{"formula": "monoclinic C₂₀H₈S₂", "sg": "No. 14", "xc": "PET-MAD-S 1.6+D3(BJ) (machine-learned potential)", "remark": "doubtful: it relaxed to a cell whose proportions differ from the given one's by over 8%", "volume [Å³/atom]": 10.6, "measured": "volume 10.75 Å³/atom (173 K, diffraction)"}
{"formula": "Pb4GaTaO8", "sg": "Cmmm", "case": "at 4 GPa", "xc": "PET-MAD-S 1.6 (machine-learned potential)", "volume [Å³/atom]": 13.9}
{"formula": "Heusler TiCo2Al", "sg": "Fm-3m", "case": "+3% uniaxial strain along [001]", "xc": "SevenNet-0 (machine-learned potential)", "volume [Å³/atom]": 12.4}
{"formula": "In2ZnN", "sg": "Cmcm", "case": "+1.5% uniaxial strain along [100]", "xc": "MACE-MPA-0 (machine-learned potential)", "volume [Å³/atom]": 17.7}
{"formula": "Cd2HgSe2Te", "sg": "P3m1", "xc": "PBEsol", "volume [Å³/atom]": 30.4}
{"formula": "Zr2VCo2Cu", "sg": "P-1", "xc": "PBEsol", "volume [Å³/atom]": 14.2}
{"formula": "rhombohedral WSSe", "sg": "No. 160", "xc": "HSE06+D3(BJ)", "volume [Å³/atom]": 17.8}
{"formula": "Ni2Pd4Ge3", "sg": "Amm2", "case": "-1% biaxial strain in the (001) plane", "xc": "MACE-MPA-0 (machine-learned potential)", "volume [Å³/atom]": 14.4}